Task: estimate the PET-OMat-S (machine-learned potential) result for Hf2TiNiSi4 (Pmm2).
Answer: V/N 16 A^3/atom

Task: estimate the DFT (r2SCAN) result for Ti4Co8Sn3Si (R-3m) (on the lattice of Mn4Co8Sn3Si) (remark: doubtful: the average over energy may be far from the value at the Fermi level itself, and can even change the other way).
Answer: spin polarization near the Fermi level 94.80 %

Task: estimate the rVV10 result for C22H24S2 (P-1).
Answer: V/N 9 A^3/atom
In experiments on it, the volume is 9.79 Å³/atom (300 K, diffraction).

Task: estimate the optB88-vdW result for α-elemental boron (R-3m) (+2.4% biaxial strain in the (11-20) plane).
Answer: hole conductivity effective mass (directional harmonic mean) 0.313 m0
In experiments on unstrained B (β-rhombohedral, R-3m), the hole mass is 1.8 m_e.